Computed values

formula; symmetry; case; experimental value; functional; remark; result
(110) ScAg2Al surface; Fm-3m, No. 225; thickness t = 9.2 Å; -; DFT-PBEsol; -; computed E_gap 0.00 eV
PbTe; -; (010) surface slab, approximately 8 Å thick, with S on the outermost Te sites; -; DFT (LDA); -; E_vac − E_CBM 4.49 eV
Sr2TiSnO6; P4mm; -; -; DFT-PBE; doubtful: it includes the strain energy of another functional's geometry; formation energy from the elements -2.55 eV/atom
VBr3; -; 2D sheet; -; DFT-PBE; -; "average nearest-neighbor distance 2.546 Å; separation of the outermost nuclei along the surface normal 2.931 Å; unit cell dimension a 6.627 Å; V–neighbour distance averaged over the 6 closest atoms 2.546 Å"
Au3In; Pmmn, No. 59; neutral gold-site vacancy (VAu) (site 1 of 2), 32-atom host supercell; -; DFT-PBEsol; -; DOS within ~0.4 eV of EF 0.311 states/eV per atom
Sn2Ge3S7Se3; -; sheet; -; rSCAN; doubtful; IP 6.33 eV
(010) orthorhombic CsPbBr3 surface; Pnma, No. 62; thickness t = 4.5 Å; -; DFT (LDA); -; computed E_gap 3.82 eV
S; Pm-3m, No. 221; -; S (Fddd): volume = 26.15 Å³/atom (293 K, diffraction); rev-vdW-DF2; -; volume per atom 17.3 A^3/atom
2H-WSSe; P63mc, No. 186; 2D sheet, layer count 3; -; hybrid DFT (HSE06); doubtful; E_vac − E_CBM 3.15 eV
TiSiO4; C2; Ta substituting for Ti, 1 in 6; -; DFT-PBE; -; "total magnetization of the cell 1.001 Bohr magnetons; largest on-site spin moment 0.198 Bohr magnetons"
ilmenite CdTiO3; R-3; (10-11) surface, 13.0 Å film; -; MACE-MPA-0+D3(BJ) (machine-learned potential); -; surface energy σ 1.27 J/m^2
CsCl-type ScRu; -; -; -; DFT-PBE; -; "Poisson's ratio (Hill) 0.330; isotropic aggregate VP 5.469 km/s; aggregate shear-wave velocity VS 2.756 km/s; ΘD (elastic) 360.4 K"
ZnCdV2O7; C2, No. 5; -; -; DFT-PBEsol; -; "G_Hill 23.94 GPa; polycrystalline Young's modulus (Hill) 66.63 GPa; largest normal-mode wavenumber at the simulation cell's Brillouin-zone center 902.9 cm^-1; Poisson's ratio (Hill) 0.391; isotropic aggregate VP 5.421 km/s; aggregate shear-wave velocity VS 2.290 km/s"
α-PbO2; -; -; a = 4.947, b = 5.951, c = 5.497 Å (diffraction, on the paper's own axes); DFT-PBEsol; -; "unit cell dimension a 5.066 Å; b 5.931 Å; c-axis lattice parameter 5.478 Å"
ordered Ga0.5Al0.5Sb0.875As0.125; R3m, No. 160; -; -; DFT (LDA); doubtful: it includes the strain energy of another functional's geometry; formation energy from the elements -0.18 eV/atom
Hf2ZrSTeSe4; Cm, No. 8; -; -; r2SCAN+D3(BJ); -; volume per atom 25.9 A^3/atom
Mg2SnCdSe4; P4/mmm, No. 123; aluminum replacing cadmium (AlCd), site fraction 1/4; -; DFT-PBEsol; -; DOS within ~0.4 eV of EF 0.110 states/eV per atom
ordered Na0.5Li0.5Ta0.5Nb0.5O3; R3, No. 146; neutral niobium on the sodium site (NbNa), 40-atom host supercell; -; DFT-PBE; -; "total magnetization of the cell 2.001 Bohr magnetons; largest on-site spin moment 1.096 Bohr magnetons"
ThSiO4; I41/amd; (110) surface, 7.6 Å film; -; r2SCAN+D3(BJ)-ATM; -; IP 7.23 eV
CdSiAs2; R3m, No. 160; -; -; PBE+D3(BJ); -; volume per atom 24.9 A^3/atom
(110) RuFe2Ni surface; P4/mmm, No. 123; thickness t = 4.2 Å; -; DFT (r2SCAN); doubtful: the cells may differ in a second way, such as a distortion that only some of them made, so their differences needn't come from the stated change; magnetic moment per atom 2.01 μB per atom
Si; -; substitutional bismuth atom (BiSi), site fraction 1/32; -; TPSS; -; substitution energy E_sub 1.73 eV
(111) W3Ni surface; Pm-3m, No. 221; thickness t = 11.2 Å; -; DFT-PBEsol; -; DOS within ~0.2 eV of EF 0.957 states/eV per atom
GeSb2Se2Te2; R3m; -; -; optB86b-vdW; -; volume per atom 28.4 A^3/atom